Calculated properties

Na4TlI5 [No. 71] was studied in DFT-HSE06, where its calculated smallest direct gap equals 3.855 eV.
The (100) facet of Cu2O [No. 63] (7.4 Å thick film) was studied in DFT-HSE06, where its calculated smallest direct gap equals 2.373 eV. As measured, bulk Cu2O (Pn-3m) has a band gap of 2.1 eV (298 K).
Within DFT-PBEsol, Sc2BiSbO8 [No. 65] is found to have a calculated smallest direct gap of 0.548 eV.
Within HISS, ordered Si0.5Ge0.5 [No. 91] is found to have a calculated smallest direct gap of 1.202 eV.
Within DFT-HSE06, the (100) facet of CaZrV2O8 [No. 119] (7.0 Å thick film) is found to have a calculated smallest direct gap of 4.478 eV.
A 2D sheet of PtS2 [No. 186] (number of layers: 2) was studied in MS2, where its calculated smallest direct gap equals 1.718 eV.
Within N12-SX, the (100) facet of ordered In0.8Al0.2As [No. 82] (14.2 Å thick film) is found to have a calculated smallest direct gap of 1.539 eV.
Within GW (G₀W₀@r2SCAN), Li3AlGa2O6 [No. 8] is found to have a calculated smallest direct gap of 3.477 eV.
The (010) facet of InGaPSb [No. 8] (8.5 Å thick film) was studied in PBEsol+D3, where its calculated smallest direct gap equals 1.256 eV.
Within HISS+SOC, the (100) facet of NaAgF2 [No. 166] (13.6 Å thick film) is found to have a calculated smallest direct gap of 4.468 eV.
AgF2 [No. 140] was studied in HISS+SOC, where its calculated smallest direct gap equals 1.276 eV. Experiment gives AgF2 (alpha-AgF2, Pbca) a band gap of 2.2 eV (ceramic, spectroscopic ellipsometry).
Within mBEEF, NaBaAgSnSe4 [No. 82] is found to have a calculated smallest direct gap of 1.704 eV.
Within HSE06+D3, a 2D sheet of ordered GaTe0.5Se0.5 [No. 62] (number of layers: 2) is found to have a calculated smallest direct gap of 1.983 eV and a hole mass (harmonic mean over directions) of 2.129 m_e. When GaTe0.5Se0.5 (alloy, monoclinic, C2/m) is measured, the band gap is 1.8 eV (nanostructure, photoluminescence).
The (010) facet of Ga2AlPAs2 [No. 44] (11.9 Å thick film) was studied in DFT-HSE06, where its calculated smallest direct gap equals 2.210 eV.
The (110) facet of LaInOSe2 [No. 39] (10.6 Å thick film) was studied in DFT-r2SCAN, where its calculated smallest direct gap equals 1.927 eV.
Within HISS, the (100) surface of TeO2 [Ima2] (10.4 Å film) (remark: doubtful: the cells may differ in a second way, such as a distortion that only some of them made, so their differences needn't come from the stated change) is found to have a calculated smallest direct gap of 4.272 eV. As measured, bulk TeO2 (alpha-TeO2 (paratellurite), P41212) has a smallest direct gap of 3.79 eV (powder, diffuse reflectance spectroscopy).